crystal  space group  case  method  remark  total magnetic moment per atom [μB/atom]  observed
ordered ReSe0.5Te1.5  P3m1  -  DFT-LDA  -  0.00  -
V3Mn3Sn2  Amm2  +0.8% biaxial strain in the (001) plane  DFT-LDA  doubtful  0.41  -
Na2MnNiO4  I-4m2  -0.8% biaxial strain in the (100) plane  DFT (PBEsol)  -  0.41  -
shandite-type Co3Sn2S2  -  -  HSE06 hybrid DFT  -  0.14  saturation moment per atom 0.1329 μB (shandite, magnetometry)
MnFePd2  I-4m2  on the lattice of MnFeNi2  DFT (PBEsol)  -  1.66  -
La2NiO4  I4/mmm  -  DFT (PBEsol)  -  0.11  -
L12 Fe3Pt  Pm-3m  -  DFT (PBEsol)  -  1.97  Fe0.75Pt0.25 (alloy, Fm-3m): saturation moment per atom 2.27 μB (experiment)
EuScMn4P4  P2/m  +2.4% uniaxial strain along [010], other dimensions held  DFT (PBEsol)  -  1.43  -
CdMnTe2  Cm  +2.25% shear strain between [100] and [010]  RPBE  -  0.00  -
goethite (HFeO2)  Pnma  +2% biaxial strain in the (010) plane  WC  -  0.00  -
TaReS2Se2  P3m1  -  DFT (PBEsol)  -  0.00  -
K2MgCrF6  I4/mmm  at 10 GPa  PBE0  -  0.40  -
Pb2NiB2O6  P21/c  -  PBE+U  -  0.00  -
Mn3SnN  R-3m  +2.4% biaxial strain in the (0001) plane, other dimensions held  r2SCAN meta-GGA  -  0.00  unstrained Mn3SnN (perovskite, Pm-3m): saturation moment per atom 0.396 μB (ferromagnetic, per Mn atom)
fluorite-type chromium dihydride  -  -  DFT (PBEsol)  not the ground state  0.23  -
NbCr2MoP4  Pm  at 6 GPa  DFT (PBE)  -  0.25  -
La2CoSnO6  P4/mmm  at 6 GPa  vdW-DF-C09  doubtful  0.05  -
L12 Pt3Fe  Pm-3m  -  DFT (PBE)  not the ground state  1.09  Pt3Fe (disordered fcc, Fm-3m): saturation moment per atom 1 μB (disordered by cold working, low temperature)
MnFeOS  Pm  -  DFT (PBE)  -  0.00  -
ScNi5  P6/mmm  +2.4% biaxial strain in the (10-10) plane  DFT-LDA  -  0.26  -
manganese sulfide (MnS)  R-3m  -  PW91  -  0.00  -
Mn3Si  Fm-3m  -  DFT (PBE)  doubtful  0.26  -
TaFeGe  P-62m  spins alternating (0001) planes  DFT (PBEsol)  -  0.00  -
GdNiAl3  I4mm  -  PW91  -  1.43  -